Computed values

| Crystal | Space group | Theory | Result | measured |
|---|---|---|---|---|
| CaScReH$_6$ | F$\bar{4}$3m, #216 | hybrid DFT (HSE06) | calculated band gap 2.72 eV | - |
| Ca$_2$Zn | Pnma, #62 | r²SCAN+rVV10 | density 2.50 g/cm³; cohesive energy 2.19 eV/atom | - |
| OsRhAs$_2$ | P2$_1$/m, #11 | DFT (r2SCAN) | net magnetic moment 0.00 μB per atom | - |
| NbPS | Immm, #71 | DFT (r2SCAN) | formation energy -0.96 eV per atom | - |
| Li$_3$VO$_4$ | P$\bar{4}$3m, #215 | hybrid DFT (HSE06) | calculated least direct gap 5.55 eV | Li3VO4 (Pmn21): optical gap = 3.87 eV (single crystal, UV-visible transmission edge) |
| ThMgSn | I4/mmm | DFT (r2SCAN) | density 7.63 g/cm³; energy above competing phases -77 meV/atom; cohesive energy 4.17 eV/atom; states at Fermi level 0.37 per eV per atom | - |
| PrRuRh$_2$B$_2$ | P6$_2$22, #180 | r²SCAN+rVV10, from the Fermi surface | mean plasma frequency 3.74 eV | - |
| NaCl-type YbSe | - | PBEsol, quasi-harmonic to first order | mean linear thermal expansion at 300 K by PBEsol 14.7 10⁻⁶/K; mean linear thermal expansion from 300 to 1000 K by PBEsol 15.0 10⁻⁶/K; mean Grüneisen parameter at 300 K by PBEsol 1.49; thermal pressure coefficient at 300 K by PBEsol 2.58 MPa/K | - |
| LaB$_5$C | P4mm, #99 | DFT (r2SCAN) | spin polarisation of the current, negative for the minority spin 0.0 % | - |
| KNO$_3$ | R3m, #160 | DFT (r2SCAN) | electronic permittivity by r2SCAN 2.14 | - |
| NaGe2HO | P-3m1 | r²SCAN+rVV10, averaged at 300 K | mean hole mass 0.51 mₑ | - |
| BaO | F$\bar{4}$3m, #216 | DFT (r2SCAN) | hole mass in the heaviest direction 2.37 mₑ; holes' distance to the next band at their edge 0.00 eV; electrons' least distance to the next band, among the states near their edge 4.36 eV; holes' least distance to the next band, among the states near their edge 0.00 eV; distance from the electrons' edge to the other spin's 0.00 eV; distance from the holes' edge to the other spin's 0.00 eV | - |